Simulation summary

* monoclinic YSc4N5 (C2/m), -3% biaxial strain in the (010) plane: PET-OMAD-S (machine-learned potential) volume 11.3 Å³/atom
* cubic SrBi3 (Pm-3m): MACE-MPA-0 (machine-learned potential) volume 32.8 Å³/atom
* NaCl-type molybdenum mononitride: r²SCAN volume 10.1 Å³/atom; vs observed: MoN (P63mc): volume = 10.01 Å³/atom (diffraction)
* monoclinic Ti4CoNi3Si4 (Pm), +1% biaxial strain in the (001) plane: MACE-MPA-0 (machine-learned potential) volume 13.4 Å³/atom